Within PBE0, BiF5K2O in I4mm, tetragonal is found to have a computed minimum vertical band gap of 4.746 eV.
Within HSE06+D3, ZrSSe in P21/m (-1.5% biaxial strain in the (100) plane) is found to have a computed minimum vertical band gap of 1.364 eV, an E_strained − E_unstrained of 5.388 meV per atom and a ⟨σ_∥⟩ (tension positive) of -2.304 GPa.
Within PBEsol, La3S6Y in P3m1, trigonal is found to have a computed minimum vertical band gap of 2.047 eV.
When Ag3AsO4 (P-43n) is measured, the optical gap is 1.55 eV (from a Tauc plot for direct transitions, at an unstated temperature, by diffuse reflectance, on a powder). Ag3AsO4 (silver arsenate) in P-43n, cubic was studied in HSE06, where its computed minimum vertical band gap equals 1.379 eV.
Ba4SbICl4 in Cm (+1% uniaxial strain along [010]) was studied in r2SCAN, where its computed minimum vertical band gap equals 1.972 eV.
I6Li2Zr in R-3, rhombohedral was studied in HSE06+D3, where its computed minimum vertical band gap equals 2.746 eV.
As measured, AgInTe2 (I-42d) has a smallest direct gap of 1.12 eV (300 K, absorption). Within GW (G0W0 from r2SCAN), AgInTe2 (silver indium telluride) in I-42d, tetragonal is found to have a computed minimum vertical band gap of 0.902 eV.
AlAsGaSb in R3m, rhombohedral was studied in HISS+SOC, where its computed minimum vertical band gap equals 0.441 eV.
Cd2HgMgSe4 in Pmm2, orthorhombic was studied in HSE06, where its computed minimum vertical band gap equals 1.436 eV.
Cs2H6IrK in Fm-3m, cubic was studied in HSE06, where its computed minimum vertical band gap equals 4.026 eV, its G_Hill equals 12.12 GPa, its Young's modulus (Voigt–Reuss–Hill average) equals 31.01 GPa, its C11 equals 34.83 GPa, its C12 equals 17.69 GPa and its C44 equals 15.29 GPa.
Within HSE06+D3(BJ), AlTe in R3m (at 4 GPa) is found to have a computed minimum vertical band gap of 2.614 eV.
Al2As2In3P3 in Imm2, orthorhombic ((001) in-plane biaxial strain of +1%) was studied in TASK, where its computed minimum vertical band gap equals 1.843 eV.
Within evGW@r2SCAN, SiBr4 in I-42m (at 4 GPa) is found to have a computed minimum vertical band gap of 7.154 eV.
Within RS-DDH, hafnon (hafnium silicate) is found to have a computed minimum vertical band gap of 8.425 eV.
Measurements on MgSnN2 (alloy, Fm-3m) find a band gap of 2.3 eV. Within LAK, MgSnN2 (magnesium tin nitride) in I41/amd, tetragonal is found to have a computed minimum vertical band gap of 2.858 eV.
S2TeZn3 in I212121, orthorhombic was studied in HSE06, where its computed minimum vertical band gap equals 2.009 eV.
BaCaS4Sr2 in P2/m, monoclinic was studied in r2SCAN, where its computed minimum vertical band gap equals 2.725 eV.
Cl3Cs in R-3m, rhombohedral was studied in HSE06, where its computed minimum vertical band gap equals 4.123 eV, its G_Hill equals 4.25 GPa, its Young's modulus (Voigt–Reuss–Hill average) equals 11.10 GPa, its C11 equals 15.91 GPa, its C12 equals 7.31 GPa and its C13 equals 2.42 GPa.
Within PBEsol0, CdInPS in R3m (-1.2% uniaxial strain along [0001]) is found to have a computed minimum vertical band gap of 2.133 eV.
NaSe (sodium diselenide) in R3m, rhombohedral was studied in M06-2X, where its computed minimum vertical band gap equals 3.701 eV.
CsSrF3 (cesium strontium fluoride) in R3c, rhombohedral (in the unit cell of CsBaF3) was studied in DD-r2SCANH+SOC, where its computed minimum vertical band gap equals 11.26 eV.
bcc sulfur hexafluoride was studied in rSCAN, where its computed minimum vertical band gap equals 7.420 eV.
As measured, unstrained CdTe (zinc blende, F-43m) has a band gap of 1.47 eV (298 K). cubic cadmium telluride (uniaxially strained by +0.5% along [111]) was studied in GLLB-SC, where its computed minimum vertical band gap equals 1.309 eV.
ordered PtS0.5Se0.5 in P-4m2, tetragonal (uniaxially strained by -3% along [110]) was studied in r2SCANh, where its computed minimum vertical band gap equals 1.206 eV.
LiMgP in R-3m, rhombohedral was studied in evGW@r2SCAN, where its computed minimum vertical band gap equals 3.493 eV.
Experimentally, CuInSe2 (chalcopyrite, I-42d) has a band gap of 1.05 eV (direct). Within HSE06, CuInSe2 in P-4m2 is found to have a computed minimum vertical band gap of 0.692 eV.
Within mBJ, CdCN2 in R-3m (+3% biaxial strain in the (11-20) plane, other dimensions held) is found to have a computed minimum vertical band gap of 3.795 eV.
Pb2Cd2S3Te in Cm (+1.6% uniaxial strain along [010], other dimensions held) was studied in PBE0, where its computed minimum vertical band gap equals 2.382 eV.
Cd2Rb2SSe2 in C2/m, monoclinic was studied in PBEsol, where its computed minimum vertical band gap equals 1.249 eV.
AlBNP in P3m1, trigonal was studied in LDA, where its computed minimum vertical band gap equals 1.390 eV.
YSc2InN4 in P4mm (+2.25% biaxial strain in the (001) plane, other dimensions held) was studied in HSE06, where its computed minimum vertical band gap equals 1.498 eV.
AsClSe in P3m1, trigonal (+3% biaxial strain in (0001), no Poisson relaxation) was studied in EV93, where its computed minimum vertical band gap equals 1.421 eV.